Computed values

| Compound | Space group | System | Method | Remark | Result | experimental value |
|---|---|---|---|---|---|---|
| orthorhombic Ag1 Ce1 Si2 | Cmcm | - | HSE03 | - | theoretical energy gap 0.0 eV | - |
| orthorhombic As5 Ga6 Sb1 | Pmm2 | neutral V_As (site 2 of 3), 24-atom supercell | DFT (r2SCAN) | doubtful: the moment doesn't fit the electron count, so bands are partly filled on this k-mesh | cell spin magnetic moment 0.889 μB; maximum local spin moment 0.106 μB | - |
| trigonal Al1 Au1 Ca1 | P31m | - | sX-LDA | - | N(E) within ~0.4 eV of EF 0.459 states/eV per atom | - |
| monoclinic H1 O1 S1 Y1 (010) surface | P2₁/m | 9.7-Å-thick slab | hybrid DFT (HSE06) | - | film thickness (nucleus to nucleus) 9.381 Å; shortest interatomic distance 0.959 Å | - |
| monoclinic C1 N1 Sc4 Se2 | P2/m | neutral N_C, 32-atom host supercell, chemical potentials taken from the elemental phases | DFT (r2SCAN) | - | formation enthalpy -1.9 eV | - |
| tetragonal Hg1 Sn1 Te4 Tl2 | I4̄2m | - | DFT (LDA) | - | cell volume per atom 30 Å^3/atom | volume 31.54 Å³/atom (175 K, diffraction) |
| PdSe2 | Pa-3 | (001) surface, 12.5 Å film | DFT (r2SCAN) | - | mean distance to the closest neighbouring atom 2.449 Å; film thickness (nucleus to nucleus) 11.03 Å; shortest interatomic distance 2.370 Å | - |
| tetragonal Cl4 Cs2 F2 Mn1 (100) surface | I4/mmm | 10.3-Å-thick slab | hybrid DFT (HSE06) | - | electron affinity (EA) 5.7 eV | - |
| trigonal Cl6 K1 Li1 Pd1 | P312 | neutral Arᵢ, 27-atom host supercell, chemical potentials taken from the elemental phases | mBEEF | doubtful: it includes the strain energy of another functional's geometry | formation enthalpy 0.5 eV | - |
| hexagonal Mo1 S2 Te2 Ti1 | P6̄m2 | neutral Te_Ti, 24-atom supercell | r2SCAN+D3(BJ) | - | average outward relaxation of the first-neighbor shell around the defect 0.166 Å; maximum host-atom displacement 0.172 Å | - |
| monoclinic Cd2 Mg2 Te5 Zn1 | Cm | Se_Te (site 1 of 5), 1/15 substitution | hybrid DFT (HSE06) | - | theoretical widest band gap in the vicinity of the Fermi level 1.953 eV; theoretical HOMO-LUMO energy gap ΔEHL 1.953 eV | - |
| TaRuGe | P-6m2 | - | DFT (r2SCAN) | - | N(E) within ~0.4 eV of EF 0.485 states/eV per atom | - |
| tetragonal Cu1 Sn1 Ti2 | P4/mmm | - | SOGGA11 | - | N(E) within ~0.4 eV of EF 1.039 states/eV per atom | - |
| tetragonal Ga6 La1 Sc1 | P4/mmm | neutral Nᵢ, 32-atom supercell | DFT (r2SCAN) | - | N(E) within ~0.4 eV of EF 0.415 states/eV per atom | - |
| Sn3S4Te2 | C2/m | - | optB88-vdW | - | N(E) within ~0.4 eV of EF 0.228 states/eV per atom | - |
| trigonal Ba2 Rh1 | P3̄m1 | neutral Hᵢ, 36-atom supercell | DFT (r2SCAN) | - | maximum host-atom displacement 0.962 Å | - |
| BiSbS3 | C2/m | - | PBEsol+D3(BJ) | - | theoretical minimum direct band gap 0.963 eV | - |
| orthorhombic Ca8 Mg3 Zn3 | Amm2 | - | DFT (r2SCAN) | - | density 2.315 g/cc; mean distance to the closest neighbouring atom 3.171 Å; unit-cell edge length a 5.252 Å; b-axis length 5.251 Å; c-axis lattice parameter 30.67 Å; average bond length from Mg to its 12 closest atoms 3.361 Å | - |
| tetragonal Ge2 La2 Pd5 | P4/mmm | neutral V_Pd (12-fold site), 36-atom supercell | hybrid DFT (HSE06) | - | N(E) within ~0.4 eV of EF 0.371 states/eV per atom | - |
| rhombohedral Cd1 Mg1 Te2 | R3m | Ag_Mg (site 1 of 2), 1/8 substitution | MACE-MPA-0+D3(BJ) (machine-learned potential) | - | substitution energy E_sub 1.6 eV | - |
| triclinic Pb7 Se8 Sn1 | P1̄ | neutral V_Se (site 3 of 4), 32-atom host supercell, chemical potentials taken from the elemental phases | DFT (r2SCAN) | doubtful | formation enthalpy 2.5 eV | - |